Calculated properties

cuprite copper(I) oxide, +0.75% isotropic strain within the (001) plane / PET-OMat-S (machine-learned potential) / V/N: 13.1 Å3/atom [lab value: unstrained Cu2O (Pn-3m): volume = 12.96 Å³/atom (diffraction)]
InSc3N4 in #221, -0.8% isotropic strain within the (001) plane / GGA-PBE / wavenumber of the lowest-lying optical phonon at the Brillouin zone centre (negative if imaginary): 153.2 cm⁻¹
copper monosulfide in #186 / r²SCAN / electronic DOS in a window of about ±0.2 eV centered on the Fermi energy: 0.793 states/eV per atom
vanadium(V) oxyfluoride in #30 / SCAN (remark: doubtful: it includes the strain energy of another functional's geometry) / formation energy from the elements: -2.75 eV per atom
RuHfCa2O6 in #87 / MACE-MPA-0 (machine-learned potential) / formation energy from the elements: -2.71 eV per atom
Ni4ZrCe in #216 / GGA-PBEsol / formation energy from the elements: -0.34 eV per atom
beta-quartz-type beryllium fluoride / GGA-PBE / wavenumber of the lowest-lying optical phonon at the Brillouin zone centre (negative if imaginary): -44.92 cm⁻¹ / orientationally averaged electronic relative permittivity εr,∞: 1.742 / mean long-wavelength refractive index: 1.320 / birefringence Δn (ne − no): 0.002 [lab value: BeF2 (amorphous): refractive index = 1.3 (at 1-1.5 um wavelength)]
InB3P4 in #215 / WC / wavenumber of the lowest-lying optical phonon at the Brillouin zone centre (negative if imaginary): 130.1 cm⁻¹
tantala in #139 / SCAN / V/N: 18.7 Å3/atom [lab value: Ta2O5 (Pmmm): volume = 12.73 Å³/atom (diffraction)]
TiHf3O8 in #221 / r²SCAN+rVV10 / CBM effective mass: 1.72 m_e
AlSc3N4 in #12, sheared by +6.75% between the [100] and [010] axes / MACE-MPA-0 (machine-learned potential) (remark: without LO-TO splitting) / highest optical phonon frequency at Γ: 663 cm⁻¹
BFO in #160, at 4 GPa / GGA-PBEsol / net spin moment: 0.53 Bohr magnetons per atom [lab value: BiFeO3 (perovskite): saturation moment per atom = 0.01 μB (in a saturating field, 5 K, weak ferromagnetism of canted antiferromagnet, epitaxial film, SQUID magnetometry)]
AlGaIn2O6 in #187 / SevenNet-0+D3(BJ) (machine-learned potential) / Hill-averaged shear modulus GH: 70.95 GPa / VRH-averaged elastic modulus E: 188.3 GPa / elastic stiffness coefficient c11: 262.9 GPa / elastic stiffness coefficient c12: 149.1 GPa / elastic stiffness coefficient c13: 133.8 GPa / elastic stiffness coefficient c33: 276.8 GPa
Ge7Sn in #156, +3% isotropic strain within the (0001) plane / SevenNet-l3i5 (machine-learned potential) (remark: without LO-TO splitting) / highest optical phonon frequency at Γ: 220 cm⁻¹ [lab value: Ge0.875Sn0.125 (alloy, diamond cubic, biaxially strained, Fd-3m): highest zone-centre phonon = 291.1 cm⁻¹ (film, 300 K, Raman spectroscopy)]
Hf2ZrVO8 in Cmmm / WC / net spin moment: 0.08 Bohr magnetons per atom
HfTa2Nb2N5 in I4mm, -0.75% biaxial strain in the (001) plane / GGA-PBE / calculated electronic band gap: 0.00 eV
BAlSb2 in #160, +0.5% isotropic strain within the (0001) plane / MACE-MPA-0 (machine-learned potential) / V/N: 24.0 Å3/atom
PbO, sheet, +2% uniaxial strain along a shortest lattice vector, other dimensions held / PBE+D3(BJ) / calculated min. direct gap: 2.965 eV
AlBNSb in Pmm2, at 1.5 GPa / PBE+D3(BJ) / length of lattice vector a: 2.830 Å / unit-cell parameter b: 5.365 Å / unit-cell edge length c: 7.975 Å / mass per unit volume: 4.760 g/cm^3 / average nearest-neighbor distance: 1.765 Å / shortest bond length from B to its first coordination sphere: 1.336 Å
NiPdSi2 in #31 / GGA-PBE / electronic DOS in a window of about ±0.2 eV centered on the Fermi energy: 0.248 states/eV per atom
In2PCl in R3m / rev-vdW-DF2 / CBM effective mass: 0.20 m_e
Ba2LiNaP2 in #189 / PBE+D3(BJ) / harmonic average of the effective mass of holes over crystal directions: 0.303 m_e
Ge3SiO8 in #3, sheared by +1.5% between the [001] and [010] axes / HSE06@PBE / calculated min. direct gap: 3.866 eV
VMnMg2F10 in #14 / PBE+U / formation energy from the elements: -3.34 eV per atom